| Compound | Symmetry | Theory | Remark | Volume [Å³ per atom] | observed |
|---|---|---|---|---|---|
| chalcopyrite CuAlSe2 | I-42d | PBE+D3 | - | 21.4 | volume = 21.54 Å³/atom (diffraction) |
| K₂ZnSn₂Se₆ | P4/ncc, No. 130 | revPBE | it relaxed far from the starting structure | 35.5 | volume = 29.55 Å³/atom (293 K, diffraction) |
| SrGa₂O₄ | P2₁/c, No. 14 | revPBE+D3 | - | 14.6 | volume = 14.42 Å³/atom (diffraction) |
| inverse spinel CuFe₂O₄ | Imma, No. 74 | PBE0 | - | 10.5 | - |
| defect chalcopyrite ZnGa₂Se₄ | - | optB88-vdW | - | 24.6 | - |
| 2H-AlN | - | r2SCAN, at 300 K with vibrations | - | 10.5 | volume = 10.43 Å³/atom (diffraction) |
| VMoO5 | P4/n | RPBE | - | 17.8 | volume = 13.30 Å³/atom (diffraction) |
| CaGa₂O₄ | Pna2₁, No. 33 | PBEsol | - | 13.0 | volume = 12.69 Å³/atom (diffraction) |